{"compound": "InSbS3", "space_group": "C2/m", "system": "+1% biaxial strain in the (100) plane", "method": "DD-RSH-CAM", "calculated band gap [eV]": 1.79}
{"compound": "CdZn7S5Se3", "space_group": "P3m1", "method": "r²SCAN+rVV10", "calculated band gap [eV]": 1.34}
{"compound": "Pb₃Sn₃Se₂Te₄", "space_group": "C2/m", "method": "HSE06 hybrid DFT", "calculated band gap [eV]": 0.46}
{"compound": "Heusler FeCo₂Ge", "space_group": "Fm3̄m", "system": "-0.8% uniaxial deformation along [111]", "method": "PBEsol+DMFT", "calculated band gap [eV]": 0.00}
{"compound": "Sr₂SnO₄ (strontium tin oxide)", "space_group": "P2₁/m", "system": "constrained to the Sr₂GeO₄ lattice", "method": "PBEsol+D3(BJ)", "calculated band gap [eV]": 2.77, "experiment": "unstrained Sr2SnO4 (Cmce): optical gap = 4.6 eV (roughly, at an unstated temperature, by optical absorption)"}
{"compound": "LaZnHfAs3", "space_group": "P21/m", "method": "HSE06 hybrid DFT", "calculated band gap [eV]": 0.00}
{"compound": "TiMo₃S₅Te₃", "space_group": "P3m1", "method": "HSE06+D3(BJ)", "calculated band gap [eV]": 0.00}
{"compound": "Y3GaAlSb5", "space_group": "R3m", "method": "DFT (PBEsol)", "calculated band gap [eV]": 0.35}
{"compound": "Cs₃RbAs₄H₄", "space_group": "P1", "method": "DD-RSH-CAM+SOC", "calculated band gap [eV]": 1.82}
{"compound": "NiCu₂ intermetallic", "space_group": "I4/mmm", "system": "-2.4% uniaxial deformation along [110]", "method": "optPBE-vdW", "calculated band gap [eV]": 0.00}
{"compound": "Pt₂CuAl₃ intermetallic", "space_group": "P4/mmm", "method": "HSE06 hybrid DFT", "calculated band gap [eV]": 0.00}
{"compound": "BeZn₂STe₂", "space_group": "P6₃mc", "method": "PBE0", "calculated band gap [eV]": 2.14}
{"compound": "Ni₅In intermetallic", "space_group": "P6̄2m", "system": "constrained to the Cu₅In lattice", "method": "HSE06 hybrid DFT", "remark": "doubtful: the cell isn't fully relaxed", "calculated band gap [eV]": 0.00}
{"compound": "MgZr2C", "space_group": "R3m", "system": "on the lattice of MgTi2C", "method": "HSE06 hybrid DFT", "calculated band gap [eV]": 0.00}
{"compound": "Ga₂AlP₃ (gallium aluminum phosphide)", "space_group": "I4̄m2", "method": "DFT (PBEsol)", "calculated band gap [eV]": 1.47}
{"compound": "YSc₂InN₄ (yttrium scandium indium nitride)", "space_group": "Cmmm", "system": "under biaxial strain of -0.5% in the (001) plane", "method": "revTPSS", "calculated band gap [eV]": 0.76}